First-principles data

As2Se3 (space group C2/m) by r²SCAN+D3(BJ) → density 5.343 g/cm^3, nearest-neighbor distance averaged over all atoms 2.481 Å, a 13.64 Å, unit cell dimension b 3.731 Å, c-axis lattice parameter 9.484 Å, cell angle beta (conventional cell) 94.94 degrees [experimental value: a = 13.37, b = 3.73, c = 9.31 Å (powder, diffraction, on the paper's own axes); As2Se3 (amorphous, glass): density 4.64 g/cm³]